First-principles data

When hexagonal Li3Sb is calculated with PBE0@PBE, the calculated minimum direct band gap is 3.079 eV. In the lab, Li3Sb (Fm-3m) shows a smallest direct gap of 3.1 eV (film, optical).

When C1 N1 Na1 O1 (11-20) (R3m) (8.6-Å-thick slab) is calculated with HSE06@PBE, the EA is 1.27 eV.

When a (100) film of WMoSi4 (about 8 Å thick ({001} on the underlying tetragonal axes)) is calculated with DFT-LDA, the DOS within ~0.2 eV of E_F is 0.560 states/eV per atom.

We ran DFT (PBEsol) on fcc Cu (110) (10.1-Å-thick slab) and found that its γ_surf is 1.93 J m⁻². In experiments on Cu (Fm-3m), the mean surface energy is 1.725 J/m².